Calculated properties

Within GGA-PBEsol, HfMn3Mg8 (space group P3m1) is found to have a V/N of 19.9 Å³/atom. Within MACE-MPA-0 (machine-learned potential), Sc2Pr2SrO7 (space group I4/mmm) is found to have a V/N of 14.3 Å³/atom. Within rVV10, C16H10ZnN4O2 (space group P-1) is found to have a V/N of 9.9 Å³/atom. Within r²SCAN, CoVGe (space group I4mm) is found to have a V/N of 12.2 Å³/atom. Within r²SCAN, Ni2Co4TaTi (space group Pmm2) (remark: doubtful) is found to have a V/N of 11.7 Å³/atom. Within r²SCAN, Mo5TaTi2 (space group I4/mmm) is found to have a V/N of 15.9 Å³/atom. Ni2CoTi (space group P4/mmm) (+2% equibiaxial strain in (001)) was studied in WC, where its V/N equals 11.4 Å³/atom. Y2AuMg (space group Fm-3m) (+1% biaxial strain in the (111) plane) was studied in mBEEF, where its V/N equals 25.0 Å³/atom. Sn2AlAu4Ag (space group Pmm2) was studied in r²SCAN, where its V/N equals 19.6 Å³/atom. Within r²SCAN, ordered Ga0.75Al0.25As0.75Sb0.25 (space group R3m) is found to have a V/N of 24.3 Å³/atom. In5RhEr (space group P4/mmm) was studied in r²SCAN, where its V/N equals 22.8 Å³/atom. CuO2F (space group C2221) was studied in vdW-DF-C09, where its V/N equals 10.1 Å³/atom. Measurements on HgS (F-43m) find a volume of 25.05 Å³/atom (diffraction). wurtzite HgS was studied in rev-vdW-DF2, where its V/N equals 26.4 Å³/atom. Within r²SCAN, ordered Mg0.4Zn0.6S (space group Imm2) (+1% uniaxial deformation along [010]) is found to have a V/N of 20.8 Å³/atom. Al5TaTi4 (space group P4/mmm) was studied in GGA-PBEsol, where its V/N equals 15.9 Å³/atom. In experiments on Cl (Cmce), the volume is 27.53 Å³/atom (22 K, diffraction). Within rev-vdW-DF2, Cl (space group Cmce) is found to have a V/N of 25.4 Å³/atom. Within r²SCAN, ordered Ti1.5Zr0.5BiP (space group P-6m2) (at a pressure of 5 GPa) is found to have a V/N of 18.8 Å³/atom. Within r²SCAN, Sn4CuNi2Co (space group P3m1) is found to have a V/N of 17.3 Å³/atom. Within GGA-PBEsol, Rh3Ru5 (space group P2/m) is found to have a V/N of 13.4 Å³/atom. Within MACE-MPA-0 (machine-learned potential), TaCa3O6 (space group C2/m) (+4.5% equibiaxial strain in (100)) is found to have a V/N of 14.8 Å³/atom. Within r²SCAN, WZr3 (space group Immm) is found to have a V/N of 21.1 Å³/atom. RbGeO (space group I4/mmm) was studied in MACE-MPA-0 (machine-learned potential) (remark: doubtful: it relaxed to a cell whose proportions differ from the given one's by over 8%), where its V/N equals 29.7 Å³/atom. Within HSE, Fr2KAlCl6 (space group Fm-3m) is found to have a V/N of 31.3 Å³/atom. Within r²SCAN, GeSiO4 (space group F-43m) is found to have a V/N of 18.7 Å³/atom. Within rev-vdW-DF2, ordered Cd2Ge0.5Si0.5O4 (space group P2/m) (+1.6% equibiaxial strain in (010)) is found to have a V/N of 11.8 Å³/atom. Within r²SCAN, CuAg (space group P4/mmm) (-1% uniaxial deformation along [100]) is found to have a V/N of 14.4 Å³/atom. Measurements on unstrained Mo3Pt (Pm-3n) find a volume of 15.50 Å³/atom (diffraction). Within MACE-MPA-0 (machine-learned potential), A15 Mo3Pt (space group Pm-3n) (+1% biaxial strain in the (001) plane) is found to have a V/N of 15.9 Å³/atom. Within GGA-PBEsol, Hf6WSi (space group Pm-3) is found to have a V/N of 19.2 Å³/atom. Within MACE-MPA-0 (machine-learned potential), CaCo2P2 (space group I4/mmm) is found to have a V/N of 14.0 Å³/atom. Within MACE-MPA-0 (machine-learned potential), SnCu2BaGe (space group I4mm) (+1.2% equibiaxial strain in (001)) is found to have a V/N of 22.7 Å³/atom. NiCo2Fe (space group I-4m2) was studied in r²SCAN, where its V/N equals 10.9 Å³/atom. In the lab, SiO2 (P3221) shows a volume of 12.56 Å³/atom (diffraction). Within BEEF-vdW, beta-cristobalite SiO2 (space group I-42d) is found to have a V/N of 15.1 Å³/atom.